When CoFe (Pm3̄m, cubic) (+3% uniaxial strain parallel to [111]) is calculated with EAM (force field), the volume per atom is 11.6 Å³ per atom. In the lab, unstrained CoFe (Pm-3m) shows a volume of 11.66 Å³/atom (diffraction).
When Au₄PbP₁₀ (R3m, rhombohedral) is calculated with HSEsol (remark: doubtful: the step to a band edge, which was taken from another method's bands, may not hold here), the computed smallest valence-to-conduction band gap at the same k-point is 1.333 eV.
We ran PBEsol on Zn₄SeO₇ (F4̄3m, cubic) (remark: doubtful: it includes the strain energy of another functional's geometry) and found that its enthalpy of formation is -0.98 eV/atom.
We ran GFN1-xTB (tight binding) on ordered Ge₀.₃Si₀.₇ (Imm2, orthorhombic) (ε_biax = -1.5% in the (001) plane) and found that its E(ε) − E(0) is 4.025 meV per atom and its mean in-plane stress σ∥ (positive = tensile) is -1.923 GPa.